The O(i)^{×} defect in InGa5P3As3 [Pmm2, orthorhombic] (simulation box of 24 atoms) was studied in DFT (LDA), where its calculated width of the largest electronic gap close to EF equals 0.717 eV and its calculated E_LUMO − E_HOMO equals 0.717 eV.
Within DFT-HSE06, the Na(Ag)^{×} defect in NaAgF2 [P63/mmc, hexagonal] (simulation box of 32 atoms) is found to have a calculated width of the largest electronic gap close to EF of 3.449 eV and a calculated E_LUMO − E_HOMO of 3.449 eV.
The V(O)^{×} defect in CsBiO2 [C2/c, monoclinic] (simulation box of 32 atoms) was studied in HISS, where its calculated width of the largest electronic gap close to EF equals 1.930 eV and its calculated E_LUMO − E_HOMO equals 1.930 eV.
Within HLE16, the In(Zn) defect in ScAg2ZnF7 [Imm2, orthorhombic] (substitution level 1/4) (remark: doubtful: a missing or small moment may come from starting with too little spin, or none) is found to have a calculated width of the largest electronic gap close to EF of 2.887 eV and a calculated E_LUMO − E_HOMO of 0.000 eV.
Within DFT-HSE06, HgZn2SSe2 [I-4m2, tetragonal] is found to have a calculated width of the largest electronic gap close to EF of 1.400 eV and a calculated E_LUMO − E_HOMO of 1.400 eV.
Cs4H3Br [Pmmm, orthorhombic] was studied in DFT-HSE06, where its calculated width of the largest electronic gap close to EF equals 3.475 eV and its calculated E_LUMO − E_HOMO equals 3.475 eV.
The P(Cu) defect in stannite-type Cu2ZnSnS4 (substitution level 1/8) was studied in DFT-HSE06, where its calculated width of the largest electronic gap close to EF equals 0.387 eV and its calculated E_LUMO − E_HOMO equals 0.387 eV.
Within DFT-HSE06, Sb substituting for S (site 1 of 3) in Ge2SSe [P3m1] (1 in 12) is found to have a calculated width of the largest electronic gap close to EF of 0.244 eV and a calculated E_LUMO − E_HOMO of 0.000 eV. Measurements on undoped Ge2SSe (alloy, Pnma) find a band gap of 1.38 eV (polarised absorption and photoreflectance).
The Zn(Cu) defect in chalcopyrite CuBS2 (substitution level 1/10) was studied in DFT-HSE06, where its calculated width of the largest electronic gap close to EF equals 2.611 eV and its calculated E_LUMO − E_HOMO equals 0.000 eV. In experiments on undoped CuBS2 (I-42d), the band gap is 3.61 eV (powder, UV-Vis diffuse reflectance).
Within DFT-HSE06, the Si(Ga) defect (site 2 of 2) in InGa2Al3Sb6 [Cm, monoclinic] (substitution level 1/6) is found to have a calculated width of the largest electronic gap close to EF of 0.809 eV and a calculated E_LUMO − E_HOMO of 0.000 eV.
Within DFT-HSE06, Ge5Si3 [P-4m2] is found to have a calculated width of the largest electronic gap close to EF of 0.989 eV and a calculated E_LUMO − E_HOMO of 0.989 eV.
BeGePAs [I212121, orthorhombic] was studied in r²SCAN+D3(BJ)-ATM, where its calculated width of the largest electronic gap close to EF equals 0.970 eV and its calculated E_LUMO − E_HOMO equals 0.970 eV.